Simulation summary

SnTi2 (space group P63/mmc), -3% uniaxial strain along [11-20] by r²SCAN+rVV10 → V/N 17.8 Å³ per atom [measured: unstrained SnTi2 (P63/mmc): volume = 17.81 Å³/atom (diffraction)]
WCo2Si3 (space group P-4m2), +1.6% biaxial strain in the (001) plane by DFT (PBEsol) → V/N 13.6 Å³ per atom
Zn2MoTi2Zr (space group Cmmm), -3% uniaxial strain along [001] by DFT (PBEsol) → V/N 16.1 Å³ per atom
Al2Cd3O6 (space group R3m) by DFT (PBEsol) → V/N 12.4 Å³ per atom
Sn2SrTe3 (space group Immm) by DFT-LDA → V/N 32.0 Å³ per atom
Rh5V4Nb (space group P4/mmm) by DFT (r2SCAN) → V/N 13.9 Å³ per atom
GaCu2CoSc4 (space group R-3m), -2.4% biaxial strain in the (10-10) plane by DFT (r2SCAN) → V/N 16.4 Å³ per atom
CdTl2ZnF6 (space group P4/mmm), at 3 GPa by hybrid DFT (HSE06) → V/N 15.5 Å³ per atom
Pb2H3I (space group P-3m1) by DFT (PBEsol) → V/N 18.4 Å³ per atom
Pb5STe4 (space group R-3m) by MS2 → V/N 32.0 Å³ per atom
perovskite-type Mn4C (space group Pm-3m), +1.2% uniaxial strain along [001] by SevenNet-l3i5 (machine-learned potential) → V/N 10.8 Å³ per atom
Cr3ZrHf2N6 (space group P-62m) by TPSS → V/N 10.1 Å³ per atom
hexagonal close-packed Al by DFT (PBEsol) → V/N 16.3 Å³ per atom [measured: Al (Fm-3m): volume = 16.41 Å³/atom (diffraction)]
AlW5 (space group C2/m) by vdW-DF3-opt2 → V/N 15.7 Å³ per atom
CoMo (space group R-3m) by DFT (PBEsol) (remark: not the ground state) → V/N 12.8 Å³ per atom
VGe2 (space group Fddd) by OFR2 → V/N 14.4 Å³ per atom